Calculated properties

D03 TaW3 (110) surface, 6.7 Å film by DFT (LDA) (remark: doubtful) -> density of states within about 0.2 eV of the Fermi level 0.997 states/eV per atom
MnFeP2 [Pmn2_1, no. 31] by DFT-PBEsol -> net moment 0.22 μB per atom
B1 SrO, P at the O position (PO), 1 in 16 by AM05 -> calculated widest gap near the Fermi level 1.960 eV, calculated gap between filled and empty levels 0.000 eV [measured: undoped SrO (Fm-3m): band gap = 5.7 eV]
ordered W0.5Mo0.5Al5 [P312, no. 149], neutral Al-site vacancy (VAl) (site 5 of 5), 36-atom cell, from the pure elements by PET-OMAD-S (machine-learned potential) -> defect formation energy 1.36 eV
Li3PS4 (100) surface [I-42m, no. 121], 5.5 Å film by PBEsol0 -> calculated band gap 4.46 eV
BiSbSeTe2 [C2/m], sheet, 1 layer by PBE+D3(BJ) -> energy of formation -0.16 eV per atom
LaTaO4 [P2/c, no. 13] by DFT-PBEsol -> volume 13.5 Å³ per atom [measured: LaTaO4 (Cmc21): volume = 13.63 Å³/atom (diffraction)]
2H-InAs (10-10) surface, 11.2 Å film by DFT-PBEsol -> ionization potential 4.89 eV [measured: InAs (F-43m): ionisation energy = 5.31 eV (photothreshold)]
Ga5AlP6 [Pm, no. 6], neutral Ga-site vacancy (VGa) (site 5 of 5), 24-atom cell by DFT-PBE (remark: doubtful) -> net spin moment of the cell 0.109 μB, largest spin moment on one atom 0.023 μB
V6CdGe [Pm-3, no. 200] by DFT-PBEsol -> volume 13.8 Å³ per atom
Lu4ScGaAl2O12 [R3] by DFT-PBEsol -> energy of formation -3.15 eV per atom
NiSePS2 [C2, no. 5], free-standing 2D crystal, 2 layers by PBE+D3(BJ) -> net moment 0.37 μB per atom
GaBSb2 (11-20) surface [R3m, no. 160], 8.0 Å film by DFT-PBEsol -> mean distance to the nearest neighbour 2.352 Å, distance between the film's outermost nuclei 7.201 Å, shortest distance between two atoms 2.244 Å
LiMg2Ga (110) surface [Fm-3m, no. 225], 9.2 Å film by PET-OMAD-S (machine-learned potential) -> surface energy 0.62 J/m²
ordered W0.5Mo0.5Si2 [C2/m, no. 12] by AM05 -> density of states within about 0.2 eV of the Fermi level 0.083 states/eV per atom
fluorite-type Al2Cu by DFT-PBEsol -> lattice constant a 5.731 Å
Nowotny–Juza LiCdAs (110) surface, 6.7 Å film by PBEsol+D3(BJ) -> calculated smallest direct gap 0.503 eV
Sb2GaP2As [Cm, no. 8], free-standing 2D crystal, 1 layer by r2SCAN+rVV10 -> calculated smallest direct gap 0.883 eV
BaSrCuO2Br (11-20) surface [R3m, no. 160], 4.1 Å film by hybrid DFT (HSE06) -> calculated band gap 2.88 eV
PNbS4 (100) surface [I-4, no. 82], 8.4 Å film by hybrid DFT (HSE06) (remark: doubtful: the cells may differ in a second way, such as a distortion that only some of them made, so their differences needn't come from the stated change) -> electron affinity 5.21 eV
CsCl-type CoSi (110) surface, 11.7 Å film by DFT (LDA) (remark: doubtful: it includes the strain energy of another functional's geometry) -> surface energy 1.27 J/m²
NaLiTa2O6 [R3, no. 146] by DFT-PBEsol (remark: doubtful) -> hole mass (harmonic mean over directions) 2.166 m_e
δ′-Ti2N [I41/amd], (110) surface, 7.3 Å film by DFT-PBE (remark: doubtful: it includes the strain energy of another functional's geometry) -> surface energy 2.74 J/m²
AlAs (110) surface, 8.1 Å film by DFT-PBEsol -> calculated smallest direct gap 1.593 eV [measured: bulk AlAs (zincblende, F-43m): smallest direct gap = 3.14 eV (300 K, transmission)]